crystal & space group & case & functional & remark & result & lab value \\
\hline
SnCd$_4$S$_6$ & No. 9 & - & LDA & - & harmonic mean of the directional hole effective masses 0.474 m_0 & - \\
Zr$_2$CN & No. 12 & +3.6% biaxial strain in the (001) plane & AM05 & - & D(E) averaged from about 0.2 eV below to about 0.2 eV above E$_F$ 0.272 states/eV per atom; total energy per atom referenced to zero strain 50.95 meV per atom; avg. in-plane stress (+ = tension) 17.11 GPa & - \\
SnPbSSe & No. 123 & +2% uniaxial strain along [110] & LDA & - & lowest ω$_{opt}$(Γ) (< 0 if imaginary) -96.38 1/cm & - \\
VTiPb$_2$Se$_6$ & No. 25 & - & PBE & - & net magnetization 0.11 μB/atom & - \\
SnNiN$_2$ & No. 156 & - & PET-OMat-S (machine-learned potential) & - & VRH shear modulus G 34.71 GPa; Hill-averaged Young's modulus 96.51 GPa; elastic stiffness constant C$_{11}$ 233.2 GPa; elastic stiffness constant C$_{12}$ 128.4 GPa; elastic stiffness constant C$_{13}$ 97.81 GPa; elastic stiffness constant C$_{33}$ 212.6 GPa & - \\
IrCu3 & Cmmm & on the lattice of CoCu3 & PBEsol & - & D(E) averaged from about 0.2 eV below to about 0.2 eV above E$_F$ 0.624 states/eV per atom; mean Fermi speed 4.124 10⁵ m/s & - \\
scheelite-type TcAgO$_4$ & - & +1% uniaxial strain along [001] & r2SCAN+SOC & - & total energy per atom referenced to zero strain 0.124 meV per atom; stress along the uniaxial loading direction (positive for tension) 0.285 GPa & - \\
BiSbTe$_3$ & - & 2D slab, -1.5% biaxial strain in its plane & PET-OMAD-S (machine-learned potential) & - & total energy per atom referenced to zero strain 2.496 meV per atom; mean in-plane stress (σ$_{xx}$ + σ$_{yy}$)/2 (negative in compression) -0.846 N/m & - \\
Ge$_3$Si$_3$N$_8$ & No. 146 & - & PBEsol & doubtful: it includes the strain energy of another functional's geometry & ΔE$_f$ -0.64 eV per atom & - \\
Zn$_2$PF & No. 187 & - & SevenNet-l3i5 (machine-learned potential) & without LO-TO splitting & highest Γ-point phonon frequency 329 1/cm & - \\
K$_2$SeBr$_6$ & No. 225 & +1% uniaxial strain along [110] & PBE & doubtful & harmonic mean of the directional hole effective masses 1.173 m_0 & - \\
AlIn$_3$Sc$_2$N$_6$ & No. 69 & Fmmm order with 67% unlike pairs & RPBE & doubtful: it includes the strain energy of another functional's geometry & ΔE vs. Pmmm order -4.062 meV per atom & - \\
CO2 & P3221 & at 9 GPa & LDA & - & theoretical energy gap 6.27 eV & - \\
Al$_2$Ga$_2$BP$_5$ & No. 160 & -4.5% uniaxial strain along [11-20] & r²SCAN & - & harmonic mean of the directional hole effective masses 0.304 m_0 & - \\
GaIn$_3$N$_4$ & No. 186 & - & PBE & - & structural energy difference relative to the Pm form -15.37 meV per atom & - \\
NbTaLi$_2$O$_6$ & No. 148 & at 9 GPa & PBE & - & cell volume per atom 10.3 Å³/atom & - \\
GaCu$_3$N & No. 221 & - & PBEsol & - & a-axis lattice constant 3.916 Å; calculated density 7.587 g/cm^3; ⟨d$_{NN}$⟩ 2.120 Å & - \\
CoCuSe$_2$ & No. 156 & - & LDA & not the ground state & D(E) averaged from about 0.2 eV below to about 0.2 eV above E$_F$ 0.969 states/eV per atom; mean Fermi speed 3.187 10⁵ m/s; spin polarization P close to the Fermi level 15.44 %; largest local spin magnetic moment μ$_{spin}$ 0.825 Bohr magnetons & - \\
Ge & - & sheet & r²SCAN & - & D(E) averaged from about 0.2 eV below to about 0.2 eV above E$_F$ 0.100 states/eV per atom & - \\
YV3B4O12 & R32 & - & PBE+U & - & net magnetization 0.10 μB/atom & - \\
Nb$_2$O$_5$ & No. 8 & - & SevenNet-l3i5 (machine-learned potential) & - & cell volume per atom 13.5 Å³/atom & Nb2O5 (C2/c): volume = 11.91 Å³/atom (diffraction) \\
In$_3$GaO$_6$ & No. 8 & - & r²SCAN & doubtful: it includes the strain energy of another functional's geometry & ΔE$_f$ -1.80 eV per atom & - \\
Pb$_2$SbTaO$_6$ & No. 123 & - & PW91 & doubtful: it includes the strain energy of another functional's geometry & ΔE$_f$ -1.63 eV per atom & - \\
CuPt-ordered GaInP$_2$ & - & at 1.5 GPa & RPBE & - & cell volume per atom 23.8 Å³/atom & - \\
wurtzite GeC & P63mc & - & PBEsol & - & lowest ω$_{opt}$(Γ) (< 0 if imaginary) 149.3 1/cm & - \\
SnSi$_3$C$_2$Ge$_2$ & No. 156 & - & revPBE+D3(BJ) & - & D(E) averaged from about 0.2 eV below to about 0.2 eV above E$_F$ 0.133 states/eV per atom; VRH shear modulus G 58.85 GPa; Hill-averaged Young's modulus 145.9 GPa; elastic stiffness constant C$_{11}$ 157.8 GPa; elastic stiffness constant C$_{12}$ 66.01 GPa; elastic stiffness constant C$_{13}$ 31.84 GPa & - \\
H2NiO2 & P-3m1 & - & B3LYP & - & largest local spin magnetic moment μ$_{spin}$ 1.687 Bohr magnetons & ordered moment = 2 μB (beta, brucite type, powder, for Ni, neutron diffraction) \\
GaCuO$_2$ & No. 156 & - & SevenNet-0 (machine-learned potential) & - & VRH shear modulus G 18.15 GPa; Hill-averaged Young's modulus 51.64 GPa; elastic stiffness constant C$_{11}$ 146.4 GPa; elastic stiffness constant C$_{12}$ 106.8 GPa; elastic stiffness constant C$_{13}$ 87.06 GPa; elastic stiffness constant C$_{33}$ 150.3 GPa & - \\
Pt$_2$MoW & No. 6 & +4.5% uniaxial strain along [001] & r²SCAN & - & a-axis lattice constant 5.593 Å; b-axis length 4.448 Å; lattice constant c 5.859 Å; calculated density 17.86 g/cm^3; ⟨d$_{NN}$⟩ 2.735 Å; shortest W–neighbor distance in the first coordination shell 2.688 Å & - \\
Zr$_4$Hf$_4$C$_3$N$_5$ & No. 8 & +5.4% shear strain between [100] and [010] & revPBE & - & D(E) averaged from about 0.4 eV below to about 0.4 eV above E$_F$ 0.258 states/eV per atom & - \\
Mo$_2$W$_3$Nb & No. 38 & +2.25% uniaxial strain along [010], other dimensions held & PET-MAD-S 1.6 (machine-learned potential) & - & total energy per atom referenced to zero strain 8.135 meV per atom; stress along the uniaxial loading direction (positive for tension) 7.098 GPa & - \\
CrRhCaO$_4$ & No. 19 & - & PBE+U & - & a-axis lattice constant 5.798 Å; b-axis length 6.238 Å; lattice constant c 10.25 Å & - \\